First-principles data

cubic GaP by r²SCAN+D3 (remark: of the electrons alone, at long wavelengths) => n 3.05, birefringence 0.000; vs experiment: refractive index 3.31 (visible)
alpha-CaF$_{2}$ by B3LYP (remark: of the electrons alone, at long wavelengths) => n 1.45, birefringence 0.000; vs experiment: refractive index 1.43 (mean index); CaF2 (Fm-3m): size of the birefringence 0.0025 (evaporated film, from columnar microstructure, optic axis normal to film)
NaCl-type LiH, r²SCAN-relaxed geometry by GGA-PBEsol (remark: on the structure from r²SCAN, of the electrons alone, at long wavelengths) => n 2.16, birefringence 0.000; vs experiment: refractive index 1.9 (prism indices at 436-589 nm extrapolated to infinite wavelength)
yttrium aluminum garnet (Y$_{3}$Al$_{5}$O$_{12}$) by PBE0 (remark: of the electrons alone, at long wavelengths) => n 1.81, birefringence 0.000; vs experiment: refractive index 1.83 (cubic, single crystal, at 589 nm, synthetic)